Calculated properties

Q: What does HSE give for Pd₅Mg₂GeSi₂ (space group P4/mbm)?
A: The theoretical bandgap energy is 0.0 eV.

Task: estimate the r²SCAN result for InBa₄Ge₃ (space group Pmm2).
Answer: theoretical bandgap energy 0.0 eV

Task: estimate the HSE result for anatase-type stannic oxide (space group I4₁/amd).
Answer: theoretical bandgap energy 3.4 eV
Experiment gives SnO2 (phase not stated) a band gap of 3.5 eV (before swift heavy ion irradiation).

Task: estimate the HSE result for Mg2ZnSb2 (space group Ibam).
Answer: theoretical bandgap energy 0.0 eV

Task: estimate the r²SCAN result for Pt₃FeV (space group C2/c).
Answer: theoretical bandgap energy 0.0 eV

Q: What does HSE give for Co₂TeO₆ (space group P4₂/mnm)?
A: The theoretical bandgap energy is 2.9 eV.

Q: What does HSE give for K₅PoO₆ (space group C2/m)?
A: The theoretical bandgap energy is 0.6 eV.

Q: What does HSE give for BaAt₃ (space group P2₁/m)?
A: The theoretical bandgap energy is 0.0 eV.

Task: estimate the HSE result for LaAl2B28 (space group P1).
Answer: theoretical bandgap energy 0.3 eV

Task: estimate the HSE result for TaURb₂S₆ (space group R3̄m).
Answer: theoretical bandgap energy 0.8 eV

Q: What does HSE give for Sr3PrRhO6 (space group R-3c) (remark: 4f levels left out)?
A: The theoretical bandgap energy is 3.8 eV.

Task: estimate the r²SCAN result for BaPd2Ge2 (space group P4/nmm).
Answer: theoretical bandgap energy 0.0 eV

Task: estimate the HSE result for C₂H₁₆B₉N (space group P2₁).
Answer: theoretical bandgap energy 4.5 eV

Q: What does r²SCAN give for Ir₄Rh₄Fe (space group I4/mmm)?
A: The theoretical bandgap energy is 0.0 eV.

Q: What does r2SCAN+U+rVV10 give for MnNa₂Br₆ (space group P2₁/c)?
A: The theoretical bandgap energy is 0.6 eV.

Task: estimate the r2SCAN+rVV10 result for Cs₃IBr₂ (space group P3̄m1).
Answer: theoretical bandgap energy 4.4 eV

Q: What does HSE give for MnCo₃O₈ (space group P6₃mc)?
A: The theoretical bandgap energy is 2.4 eV.

Q: What does r2SCAN+rVV10 give for K₂PtS₆H₆ (space group P3̄)?
A: The theoretical bandgap energy is 2.2 eV.

Q: What does HSE give for CsVO₈N₂ (space group P2₁2₁2₁)?
A: The theoretical bandgap energy is 3.2 eV.

Task: estimate the r²SCAN result for Sn₂CoNb₆ (space group P6̄2m).
Answer: theoretical bandgap energy 0.0 eV

Q: What does HSE give for Ti₂PtBa₄O₁₀ (space group Cmce)?
A: The theoretical bandgap energy is 3.7 eV.

Q: What does r²SCAN give for Ba3Zn4Si2 (space group C2/m)?
A: The theoretical bandgap energy is 0.0 eV.

Q: What does HSE give for NaTlFeCl5 (space group C2/c)?
A: The theoretical bandgap energy is 2.7 eV.

Q: What does r²SCAN give for Pm2TbYN4 (space group P2/m) (remark: 4f levels left out)?
A: The theoretical bandgap energy is 0.3 eV.

Task: estimate the GW (G0W0@r2SCAN) result for Y₆TeO₁₂ (space group R3̄).
Answer: theoretical bandgap energy 5.5 eV

Task: estimate the HSE result for AlInZnO₄ (space group Cmcm).
Answer: theoretical bandgap energy 3.3 eV

Task: estimate the HSE result for NdSbO4 (space group P21/c) (remark: 4f levels left out).
Answer: theoretical bandgap energy 4.2 eV

Q: What does r²SCAN give for RhCaP (space group P2₁3)?
A: The theoretical bandgap energy is 0.0 eV.

Task: estimate the HSE result for Ca₂MgSi₂O₇ (dicalcium magnesium disilicate) (space group P2₁/c).
Answer: theoretical bandgap energy 6.5 eV
Measurements on Ca2MgSi2O7 (P-421m) find an optical gap of 7.0 eV (roughly, between 10 K and room temperature, from the excitation spectra of Eu²⁺).

Task: estimate the r²SCAN result for Zn₄Ba₂Ge₃Si (space group P4̄m2).
Answer: theoretical bandgap energy 0.0 eV

Task: estimate the HSE result for K3Pu3SnSe8 (space group R-3m).
Answer: theoretical bandgap energy 0.1 eV

Task: estimate the r²SCAN result for TiCdNa₂F₈ (space group Cmmm).
Answer: theoretical bandgap energy 4.0 eV